Computed values

Calculations on rhombohedral Pt2SnSb2Te6 (R3m) (-3% isotropic strain within the (0001) plane) with rev-vdW-DF2 yield an a of 4.038 Å, a lattice constant c of 63.33 Å, a calculated density of 8.455 g/cm3, an avg. NN distance rNN of 2.900 Å, a shortest Te–X distance (X in the first shell) of 2.671 Å and a longest Te–X distance (X = first-shell neighbor) of 3.328 Å.
With r2SCAN, we obtain for tetragonal RuZrSr2O6 (I4/m) (+1.5% isotropic strain within the (001) plane) an a of 5.752 Å, a lattice constant c of 8.052 Å, a calculated density of 5.779 g/cm3, an avg. NN distance rNN of 2.135 Å, a shortest Ru–X distance (X in the first shell) of 1.970 Å and a longest Ru–X distance (X = first-shell neighbor) of 2.006 Å.
Calculations on tetragonal TiZrHf2O8 (P-4m2) (+1.6% isotropic strain within the (001) plane) with LDA yield an a of 3.968 Å, a lattice constant c of 10.03 Å, a calculated density of 6.562 g/cm3, an avg. NN distance rNN of 2.010 Å, a shortest Zr–X distance (X in the first shell) of 2.051 Å and a strain perpendicular to the (001) plane of -1.984 %.
Calculations on epsilon-InSe (+2% isotropic strain within the (0001) plane) with PBE+D3(BJ) yield an a of 4.105 Å, a lattice constant c of 16.28 Å, a calculated density of 5.419 g/cm3, an avg. NN distance rNN of 2.673 Å, a shortest Se–X distance (X in the first shell) of 2.673 Å and a longest Se–X distance (X = first-shell neighbor) of 2.674 Å. As measured, unstrained InSe (P-6m2) has a = 4.005, c = 16.64 Å (X-ray diffraction). As measured, unstrained InSe (phase not stated) has a density of 5.55 g/cm³.
With PBE+U, we obtain for orthorhombic Al2Co2Y2O9 (Pbam) an a of 7.298 Å, a lattice constant b of 8.680 Å and a lattice constant c of 5.835 Å.
Calculations on rhombohedral CoIr (R-3m) (-2.4% isotropic strain within the (0001) plane) with PBEsol yield an a of 2.572 Å, a lattice constant c of 12.57 Å, a calculated density of 17.38 g/cm3, an avg. NN distance rNN of 2.567 Å, a shortest Ir–X distance (X in the first shell) of 2.567 Å and a longest Ir–X distance (X = first-shell neighbor) of 2.572 Å.
With PBEsol, we obtain for orthorhombic NbZrSi2 (Pmmm) (at p = 2.5 GPa) an a of 3.689 Å, a lattice constant b of 3.798 Å, a lattice constant c of 4.615 Å, a calculated density of 6.171 g/cm3, an avg. NN distance rNN of 2.647 Å and a shortest Zr–X distance (X in the first shell) of 2.647 Å.
With PBE, we obtain for tetragonal NbTaK2O6 (P4mm) (-1% isotropic strain within the (001) plane) an a of 3.971 Å, a lattice constant c of 8.348 Å, a calculated density of 5.651 g/cm3, an avg. NN distance rNN of 2.103 Å, a shortest Nb–X distance (X in the first shell) of 1.860 Å and a longest Nb–X distance (X = first-shell neighbor) of 2.313 Å.